Simulation summary

[PBEsol] CaAlF6 in Fm-3m, -0.75% uniaxial strain parallel to [111]: lowest optical phonon at the zone centre (negative if imaginary) = 45.22 cm⁻¹
[PET-OMat-S (machine-learned potential)] Pb4SSe2Te in P2/m: formation energy = -0.50 eV per atom
[PBEsol] Gd3KNa2S6 in C2/m (remark: without LO-TO splitting): highest zone-center phonon frequency = 268 cm⁻¹
[HSE06] Hg2Zn2Se3Te in Cm: calculated smallest direct gap = 0.732 eV
[WC] Cs3TeO4Cl in P-43m: calculated band gap = 3.26 eV
[HSE06] HgAlSI in P3m1: density = 4.921 g/cm³, mean distance to the nearest neighbour = 2.732 Å, lattice constant a = 3.767 Å, lattice constant c = 10.62 Å, mean distance from the S site to its 3 nearest neighbours = 2.358 Å
[LAK] Ti3Ir in Fm-3m (remark: doubtful: the cells may be in different spin or electronic states, so their differences needn't come from the stated change): density of states within about 0.2 eV of the Fermi level = 1.518 states/eV per atom, mean Fermi velocity = 2.887 10⁵ m/s
[r²SCAN] In2AlBAs4 in Amm2, +1.5% biaxial strain parallel to (001): lowest optical phonon at the zone centre (negative if imaginary) = 49.83 cm⁻¹
[PET-OMat-S (machine-learned potential)] W2IrNi in Pmm2, +3% uniaxial strain parallel to [100]: energy relative to the unstrained cell = 14.68 meV/atom, uniaxial stress, positive in tension = 10.43 GPa
[LDA] rutile molybdenum(IV) oxide in P4_2/mnm: density of states within about 0.2 eV of the Fermi level = 1.034 states/eV per atom, spin polarisation near the Fermi level = 30.24 %, largest spin moment on one atom = 0.803 μB
[PET-OMat-S (machine-learned potential)] NbPt in P2/m: volume = 16.5 Å³ per atom
[SevenNet-0 (machine-learned potential)] VCr7 in Pm-3: formation energy = -0.10 eV per atom
[r²SCAN] BaPbZr2O6 in Imm2: calculated band gap = 3.95 eV
[r²SCAN] Au3SeF2 in Immm (remark: doubtful: two programs disagree under PBEsol): mean distance to the nearest neighbour = 2.320 Å
[r²SCAN+SOC] MoSnO4 in P2_13, +1.5% biaxial strain parallel to (001): calculated band gap = 3.22 eV
[PBEsol] VMo in P4/mmm, 3/3 superlattice: formation energy = -0.08 eV per atom
[r²SCAN+D3(BJ)-ATM+SOC] Cs3Ag3P2 in R-3m (remark: doubtful): mean electron effective mass = 0.45 electron masses
[PBEsol] LiYS2 in R3m: calculated smallest direct gap = 2.508 eV
[r²SCAN] Ti2HfC in P6_3/mmc, fixed Ti2AlC cell: density of states within about 0.2 eV of the Fermi level = 0.561 states/eV per atom
[HISS] VSnO2 in R-3m: density of states within about 0.2 eV of the Fermi level = 0.097 states/eV per atom, spin polarisation near the Fermi level = 2.85 %, largest spin moment on one atom = 1.702 μB
[HSE06] ordered Hf1.5Ti0.5Pd in P4mm, -1.6% biaxial strain parallel to (001): volume = 18.5 Å³ per atom
[r²SCAN] BaCaZn in I4mm: resistivity times mean free path, ρλ (in the basal plane) = 17.41 10⁻¹⁶ Ω m², resistivity times mean free path, ρλ (along c) = 18.94 10⁻¹⁶ Ω m²
[r²SCAN] GaB4As3PSb in P1, -1.6% uniaxial strain along [100] (remark: without LO-TO splitting): highest zone-center phonon frequency = 699 cm⁻¹
[r²SCAN-L] Pt3Rh in Cmmm: density of states within about 0.2 eV of the Fermi level = 1.938 states/eV per atom, mean Fermi velocity = 3.137 10⁵ m/s
[PBEsol] LaYMo2N6 in Amm2, -2.25% biaxial strain parallel to (010) (remark: doubtful): mean electronic relative permittivity = 10.40, long-wavelength refractive index (mean over directions) = 3.225
[r²SCAN] CoBiS in Pmn21, +2.25% biaxial strain in the (010) plane, other dimensions held: mean distance to the nearest neighbour = 2.420 Å, shortest distance from Co to its first shell of neighbours = 2.327 Å, longest distance from Co to its first shell of neighbours = 2.608 Å
[r²SCAN] ScAl2N3 in I-4m2 (remark: without LO-TO splitting): highest zone-center phonon frequency = 765 cm⁻¹
[TPSSh] InAl4BiSb4 in Cm: calculated smallest direct gap = 1.415 eV
[r²SCAN] Sn4SiGe3 in Cm, +1% uniaxial strain along [001], other dimensions held: lowest optical phonon at the zone centre (negative if imaginary) = 41.84 cm⁻¹
[r²SCAN] SrPtSb-type BaPtAs: lattice constant a = 4.332 Å, lattice constant c = 4.813 Å, density = 8.648 g/cm³, mean distance to the nearest neighbour = 2.824 Å, mean distance from Pt to its 3 nearest neighbours = 2.501 Å [lab value: a = 4.308, c = 4.761 Å (single crystal, 100 K, single-crystal X-ray diffraction)]
[PET-MAD-S 1.6 (machine-learned potential)] BaCaF4 in Cmc21: lowest optical phonon at the zone centre (negative if imaginary) = 67.03 cm⁻¹
[PBEsol] Mg3Hg3S4Te2 in P3m1 (remark: without LO-TO splitting): highest zone-center phonon frequency = 362 cm⁻¹